DFT results

aluminum orthotantalate (Cmc21), +1.5% biaxial strain in the (001) plane, other dimensions held by PBEsol -> E_strain 6.694 meV/atom, mean in-plane normal stress in the tension-positive convention 5.829 GPa
B2NAs (R3m) by PBE -> DOS near E_F (about ±0.2 eV) 0.039 states/eV per atom
MgCoO2 (magnesium cobalt oxide) (Pmc21) by rigid-ion Morse (force field) -> atomic volume 12.0 Å3/atom
VMoN2 (vanadium molybdenum nitride) (P-6m2) by PBE -> DOS near E_F (about ±0.2 eV) 0.625 states/eV per atom
Ga2SiO5 (Pnnm), +0.5% biaxial strain in the (010) plane by PBE -> atomic volume 12.2 Å3/atom
WSeTe, 2D sheet, +1% uniaxial strain in its plane, at right angles to a shortest lattice vector by HSE06 -> calculated lowest direct bandgap 1.918 eV
epsilon-iron monosilicide, at 8 GPa by MACE-MPA-0 (machine-learned potential) -> frequency of the lowest Γ-point optical mode (negative values denote imaginary frequencies) 193.8 cm⁻¹
Al5PAs4 (R3m), +1% biaxial strain in the (0001) plane by PBEsol -> static ε_r 11.5
HfZrSi2O8 (I-4m2) by MACE-MPA-0 (machine-learned potential) -> atomic volume 11.2 Å3/atom
RuCo2Cu (C2/m), +2.4% uniaxial strain along [010] by SevenNet-0 (machine-learned potential) (remark: not the ground state) -> atomic volume 12.1 Å3/atom
LuSi2NbO8 (I-4m2) by PBEsol -> hole eff. mass (directional harmonic avg.) 2.332 mₑ
MgZn3O4 (P3m1), +1% biaxial strain in the (0001) plane, other dimensions held by PBE (remark: doubtful) -> relative permittivity ε_r (electronic contribution, averaged over directions) 4.489
TiVC (P3m1) by MACE-MPA-0 (machine-learned potential) -> B_0 201 GPa
IrAsI, 2D sheet, +3% biaxial strain in its plane by PBEsol (remark: doubtful) -> E_vac − E_F 4.05 eV
K5NaSe3 (P-62m) by HSE06@PBE -> calculated energy band gap 1.97 eV
Pb3CdTe4 (R-3m) by GFN1-xTB (tight binding) -> shear modulus (VRH average) 27.41 GPa, Young's modulus E in the Hill approximation 73.50 GPa, single-crystal elastic constant C11 115.8 GPa, single-crystal elastic constant C12 49.06 GPa, single-crystal elastic constant C13 67.14 GPa, single-crystal elastic constant C33 93.83 GPa
Cu2InGaO4 (copper indium gallium oxide) (P-3m1) by PBEsol (remark: doubtful) -> relative permittivity ε_r (electronic contribution, averaged over directions) 5.724, isotropically averaged refractive index n(λ → ∞) 2.392
RbCuO (I4/mmm), started as I4/m by r²SCAN -> calculated energy band gap 1.51 eV
Ir3Ge7 (iridium germanide) (Im-3m), -0.5% uniaxial strain along [001] by PBEsol -> DOS near E_F (about ±0.4 eV) 0.197 states/eV per atom, E_strain 0.349 meV/atom, stress along the uniaxial loading direction (positive for tension) -1.231 GPa
Li2ScTaSe4 (lithium scandium tantalum selenide) (P2/m) by PBE -> a 6.439 Å, b 3.676 Å, cell length c 6.590 Å, D_calc 5.917 g/cm³, mean NN distance 2.672 Å, conventional-cell β 90.20 deg
Sc2YAlN4 (Cm) by PBE -> D_calc 4.626 g/cm³, mean NN distance 2.150 Å, a 10.55 Å, b 3.175 Å, cell length c 5.672 Å, conventional-cell β 98.30 deg
trimagnesium diphosphide (Pn-3m) by PBE -> formation enthalpy -0.50 eV atom⁻¹; vs measured: Mg3P2 (Ia-3): formation enthalpy = -464.42 kJ/mol (298 K)
ZrRuPtSi2 (zirconium ruthenium platinum silicide) (I-4m2) by revPBE -> formation enthalpy -0.85 eV atom⁻¹
ordered AlP0.5As0.5 (P-4m2) by PBE (remark: doubtful) -> m_e* 0.33 mₑ
MnCo3 (Pm-3m), on the lattice of MnZn3 by LDA -> DOS near E_F (about ±0.2 eV) 2.047 states/eV per atom, Fermi-surface average of v_F 2.068 10⁵ m/s, spin polarization around the Fermi energy -9.54 %, largest atomic spin magnetic moment 2.377 μ_B; vs measured: unstrained Co0.75Mn0.25 (alloy, Fm-3m): ordered moment = 0.6 μB (for Co, average moment)
MgCd2S3 (magnesium cadmium sulfide) (P3m1) by WC -> calculated energy band gap 1.46 eV
HfZrTi2S8 (hafnium zirconium titanium sulfide) (Pm), -3.6% biaxial strain in the (001) plane, other dimensions held by GFN1-xTB (tight binding) (remark: doubtful: it relaxed to a cell whose proportions differ from the given one's by over 8%) -> hole eff. mass (directional harmonic avg.) 0.691 mₑ, E_strain 26.84 meV/atom, mean in-plane normal stress in the tension-positive convention -6.973 GPa
HfSnO4 (Cmmm) by PBE -> shear modulus (VRH average) 90.84 GPa, Young's modulus E in the Hill approximation 233.2 GPa
AuGaAlP3 (gold gallium aluminum phosphide) (P3m1) by PBEsol -> DOS near E_F (about ±0.2 eV) 0.324 states/eV per atom
BaCaSn2O6 (barium calcium tin oxide) (P4/mmm), -1.6% biaxial strain in the (001) plane by LDA -> relative change in the (001) interplanar spacing 0.921 %
In4GaPSb4 (Cm) by PET-MAD-S 1.6+D3(BJ) (machine-learned potential) -> Debye temperature from elastic constants 217.3 K
TaW3C2 (P63/mmc), at 12 GPa by PBE -> DOS near E_F (about ±0.4 eV) 0.646 states/eV per atom